Computed values

Formula; Symmetry; Case; Theory; Remark; Result; experiment
PdIrF7; Imma, #74; -; PBE; -; formation enthalpy -1.4 eV/atom; -
CsCaFeTe3; Cmcm, #63; -; r2SCAN; -; calculated Eg 1.1 eV; -
Hf4ReOs4Sn; R-3m, #166; -; r2SCAN; -; magnetic moment 0.0 μB/atom; -
Ca3GeO; Pnma; -; PBE; -; mean atomic volume 21 Å3/atom; volume 21.12 Å³/atom (diffraction)
Na3ScF6; Fm-3m, #225; -; r2SCAN; -; "crystal density 2.66 g cm⁻³; formation energy ΔEcp relative to the most competing phases 118 meV atom⁻¹; cohesion energy 4.65 eV/atom"; Na3ScF6 (β, P21/c): density 2.87 g/cm³ (X-ray density, X-ray diffraction)
V3O5(OH); Cm, #8; double counting: following, kelvin: 600; PBEsol+DMFT at 600 K, paramagnetic; -; "Eg (DMFT, paramagnetic) 0.0 eV; largest screened local moment along one axis from paramagnetic DMFT 2.8 μB; largest single-axis instantaneous local moment from dynamical mean-field theory 2.96 μB"; -
CoNi2H2; P-3m1; species: H2, start: crystal; r2SCAN; the crystal is unstable; mean reaction energy for full H2 release -0.40 eV per molecule; -
LuNbOs2; Fm-3m; no spin; r2SCAN; -; "crystal density 15.88 g cm⁻³; cohesion energy 7.10 eV/atom; total density of states (TDOS) at EF 0.13 per eV per atom"; -
YPdAl; Pnma; -; r2SCAN; -; formation enthalpy -0.9 eV/atom; -
AgAc2O4; I4/mmm, #139; -; r2SCAN; -; magnetic moment 0.0 μB/atom; -
NaTlTe2; P63/mmc; -; r2SCAN+rVV10; -; bulk elastic modulus 20 GPa; -
Ba3Br2F4; I4/mmm, #139; -; PBE0; -; magnetic moment 0.0 μB/atom; -
VBr3; C2/c, #15; -; HSE06; -; calculated Eg 2.8 eV; -
Rb2CrF6; P-3m1, #164; -; PBE; -; magnetic moment 0.2 μB/atom; -
tolbachite (CuCl2); C2/m, #12; -; r2SCAN; -; magnetic moment 0.0 μB/atom; -
CsAuHg; F-43m, #216; -; PBE; -; "crystal density 6.66 g cm⁻³; formation energy ΔEcp relative to the most competing phases 54 meV atom⁻¹; cohesion energy 1.54 eV/atom"; -
K2Li3AuO4; C2/m, #12; -; r2SCAN; -; "crystal density 4.66 g cm⁻³; formation energy ΔEcp relative to the most competing phases 43 meV atom⁻¹; cohesion energy 3.57 eV/atom"; -
MnCrGeO6; Pm; -; r2SCAN+U; -; mean atomic volume 9 Å3/atom; -
Rb2GeBr6; Fm-3m; -; HSEsol; -; formation enthalpy -1.2 eV/atom; -
Ti5S8; C2/m, #12; -; PBE; -; mean atomic volume 18 Å3/atom; -
HBO2; Cmc2_1, #36; -; r2SCAN+rVV10; -; exfoliation energy 72.3 meV/Å²; -
Ag2SiF6; P-3m1, #164; -; r2SCAN; -; magnetic moment 0.0 μB/atom; -
SrMgSi; Pnma, #62; -; DD-RSH-CAM with spin-orbit coupling; -; calculated bandgap difference (lowest direct − fundamental, DD-RSH-CAM) 0.04 eV; -
BaCr2F12; R-3; -; r2SCAN+U; -; mean atomic volume 14 Å3/atom; -